At the r2SCAN+rVV10 level, BaLiSb in P6_3/mmc, hexagonal shows a ΔH_f of -1.1 eV/atom.
According to r2SCAN, Li2O2 in Pbca, orthorhombic has a ΔH_f of -1.5 eV/atom. Measurements on Li2O2 (P63/mmc) find a formation enthalpy of -151.2 kcal/mol, or -1.639 eV/atom (298 K).
At the r2SCAN+rVV10 level, BeLaB3O7 in Pc, monoclinic shows a ΔH_f of -3.1 eV/atom.
At the r2SCAN level, Cs4RbSiBiAs2 in P2_1/m, monoclinic shows a ΔH_f of -0.5 eV/atom.
At the r2SCAN level, half-Heusler SnIrMn shows a ΔH_f of -0.3 eV/atom.
According to r2SCAN+rVV10, K2Ge2O3 in I2_13, cubic has a ΔH_f of -1.6 eV/atom.
According to r2SCAN, PdSi3P4 in Pmn21 has a ΔH_f of -0.3 eV/atom.
At the r2SCAN level, SnRbCs3O4 in P2_1/c, monoclinic shows a ΔH_f of -1.6 eV/atom.
At the r2SCAN level, ScYNa2S4 in R-3m, rhombohedral shows a ΔH_f of -2.1 eV/atom.
According to r2SCAN+rVV10, BP in P6_3mc, hexagonal has a ΔH_f of -0.5 eV/atom. When BP (cubic, F-43m) is measured, the formation enthalpy is -115.5 kJ/mol, or -0.5985 eV/atom (298 K).
According to rev-vdW-DF2, rhombohedral Sb2Te3 in R-3m has a ΔH_f of -0.1 eV/atom. As measured, Sb2Te3 (R-3m) has a formation enthalpy of -0.1224 eV/atom (powder, 298 K, EMF with glycerol electrolyte).
At the PBEsol level, NbZrC in P4/nmm, tetragonal shows a ΔH_f of -0.6 eV/atom.
At the PBEsol level, AlCr8Si3B8 in Immm, orthorhombic shows a ΔH_f of -0.5 eV/atom.
According to r2SCAN+U, NbCo2Bi3O9 in Pc, monoclinic has a ΔH_f of -1.7 eV/atom.
According to r2SCAN+rVV10, GaSe2 in P2_1/c, monoclinic has a ΔH_f of -0.5 eV/atom.
According to r2SCAN, ordered YW0.5Mo0.5B4 in Pmc2_1, orthorhombic has a ΔH_f of -0.7 eV/atom.